| formula | space group | case | functional | remark | result | measured |
|---|---|---|---|---|---|---|
| tantalum trialuminide | I4/mmm | on the lattice of NiAl3 | PBE | - | electronic density of states near the Fermi level (within about 0.2 eV) 0.148 states/eV per atom; isotropically averaged Drude plasma energy 1.789 eV; ab-plane unscreened plasma frequency 1.791 eV; free-carrier plasma energy in the c direction 1.784 eV; ⟨ρλ⟩ (orientational average) 60.02 10⁻¹⁶ Ω m²; basal-plane resistivity scaling figure of merit (ρ_0λ) 64.88 10⁻¹⁶ Ω m² | - |
| B2 ruthenium aluminide | - | - | PBEsol | - | electronic density of states near the Fermi level (within about 0.2 eV) 0.786 states/eV per atom; average v_F 5.623 10⁵ m/s; modulus of rigidity (Hill average) 113.9 GPa; VRH Young's modulus 291.2 GPa; C11 335.1 GPa; C12 161.2 GPa | shear modulus = 106 GPa (polycrystal, experimental column of Table 8), Young's modulus = 267 GPa (B2) |
| ZnCuO2 | Cm | at 12 GPa | LDA | - | electronic density of states near the Fermi level (within about 0.2 eV) 0.688 states/eV per atom | - |
| InAlNSb | P3m1 | - | PBEsol | - | electronic density of states near the Fermi level (within about 0.2 eV) 0.228 states/eV per atom | - |
| NiPd2IrGe2 | P-4m2 | -2.4% uniaxial strain along [100] | PBE | - | electronic density of states near the Fermi level (within about 0.2 eV) 0.415 states/eV per atom; strain energy E_s 2.549 meV/atom; uniaxial stress σ (positive in tension) -2.106 GPa | - |
| Ni3Pd3CoMn | P-4m2 | -3% biaxial strain in the (001) plane, other dimensions held | PBE | - | electronic density of states near the Fermi level (within about 0.2 eV) 1.062 states/eV per atom; spin polarization near E_F -63.06 %; largest atomic spin magnetic moment 3.693 μB; strain energy E_s 30.38 meV/atom; mean in-plane stress σ_∥ (positive = tensile) -13.23 GPa | - |
| AlBP2 | P-3m1 | - | PBE | doubtful: the cell's symmetry or starting geometry may have kept it from a lower structure | electronic density of states near the Fermi level (within about 0.2 eV) 0.316 states/eV per atom | - |
| CaZrPd4P4 | C2/m | +1% biaxial strain in the (100) plane | PW91 | - | electronic density of states near the Fermi level (within about 0.2 eV) 0.344 states/eV per atom | - |